DFT results

MnCu$_4$Se$_4$ (001) (I$\bar{4}$2m), film thickness 16.7 Å | PBEsol+DMFT | calculated VBM–CBM gap 0.00 eV
Cu$_2$SrBaSi$_2$, film, in (11$\bar{2}$0) orientation,, ca. 8 Å thick | AM05 | calculated VBM–CBM gap 0.00 eV
VRb$_2$Se$_5$ (C2) | r²SCAN (remark: not the ground state) | calculated VBM–CBM gap 0.38 eV
LiRbTeCl$_6$ (P312) | mBEEF | calculated VBM–CBM gap 3.39 eV
ZnCN2 (I-42d) | r²SCAN | calculated VBM–CBM gap 3.88 eV [observed: band gap 4.32 eV (indirect gap)]
BiCa$_4$Te$_2$I (100) (I4/mmm), film thickness 6.3 Å | HSE | calculated VBM–CBM gap 2.24 eV
Cu$_8$Cr (100) (I4/mmm), film thickness 7.6 Å | r²SCAN | calculated VBM–CBM gap 0.00 eV
Fe5O8, (110) film, about 10 Å thick | GGA-PBEsol | calculated VBM–CBM gap 0.00 eV
SnPdU (10$\bar{1}$0) (P6$_3$/mmc), film thickness 8.5 Å | HSE | calculated VBM–CBM gap 0.00 eV [observed: bulk SnPdU (CaIn2 type, P63/mmc): band gap 0 eV (a metal, no gap)]
GaPt$_6$Ba$_2$As (11$\bar{2}$0) (R$\bar{3}$m), film thickness 13.4 Å | HSE | calculated VBM–CBM gap 0.00 eV
GaCoMnNb (F$\bar{4}$3m) | HISS (remark: doubtful) | calculated VBM–CBM gap 1.54 eV
Sc$_3$Te$_2$Se$_2$ (C2/m) | v2-sregTM | calculated VBM–CBM gap 0.00 eV
Ag$_2$CaSiSe$_4$ (100) (I222), film thickness 7.0 Å | r²SCAN (remark: doubtful: the cells may differ in a second way, such as a distortion that only some of them made, so their differences needn't come from the stated change) | calculated VBM–CBM gap 1.54 eV
NiCo$_4$Fe (11$\bar{2}$0) (P3m1), film thickness 4.9 Å | HSE | calculated VBM–CBM gap 0.00 eV
Zn$_2$CdSe$_3$ (010) (Cc), film thickness 18.4 Å | HISS | calculated VBM–CBM gap 2.66 eV
Cu$_3$Ag$_5$ (R$\bar{3}$m) | GGA-PBEsol | calculated VBM–CBM gap 0.00 eV
ZnCd$_2$MgS$_4$ (11$\bar{2}$0) (R3m), film thickness 8.0 Å | HSE | calculated VBM–CBM gap 3.16 eV
Nb$_5$Ta$_3$ (P4/mmm) | HSE | calculated VBM–CBM gap 0.00 eV
RuLa$_5$Te$_4$ (001) (I4/m), film thickness 6.4 Å | HSE | calculated VBM–CBM gap 0.00 eV
Au$_6$RhZr$_2$ (100) (C2/m), film thickness 12.0 Å | HSE | calculated VBM–CBM gap 0.00 eV
PtPdNb$_3$Ta$_3$ (R3) | r²SCAN | calculated VBM–CBM gap 0.00 eV
CoAgCu4 (P4mm), (110) surface, 3.7 Å film | HISS | calculated VBM–CBM gap 0.00 eV
Zn$_2$Ca$_2$SrSi$_2$ (11$\bar{2}$0) (R$\bar{3}$m), film thickness 10.4 Å | HSE12s | calculated VBM–CBM gap 0.00 eV
Co$_8$Rh (100) (I4/mmm), film thickness 14.9 Å | HSE | calculated VBM–CBM gap 0.00 eV
Na3Ba3PBi2 (P-62m), (10-10) surface, 7.2 Å film | GW (G0W0 from r²SCAN) | calculated VBM–CBM gap 1.00 eV
Mg5Rh6Sn (Cmmm), (010) surface, 19.7 Å film | HSE | calculated VBM–CBM gap 0.00 eV
tetragonal MoFeSr$_2$O$_6$ (100) (I4/m), film thickness 11.0 Å | LDA | calculated VBM–CBM gap 0.00 eV [observed: bulk MoFeSr2O6 (tetragonal double perovskite, I4/m): band gap 0 eV (metallic, no gap)]
Sb6S4Se2Te3 (Cm), sheet, 1 layer | GW (G0W0 from r²SCAN) | calculated VBM–CBM gap 1.24 eV
Tm, film, in (001) orientation,, ca. 8 Å thick | r²SCAN (remark: doubtful: the cell isn't fully relaxed) | calculated VBM–CBM gap 0.00 eV
PdCoNiAuIn6 (Pm) | vdW-DF-cx | calculated VBM–CBM gap 0.00 eV
RhRuZrMg (110) (F$\bar{4}$3m), film thickness 4.5 Å | r²SCAN+D3(BJ)-ATM | calculated VBM–CBM gap 0.00 eV
Pt$_3$VS$_4$Se$_4$ (Pm) | HSE06+D3 | calculated VBM–CBM gap 0.70 eV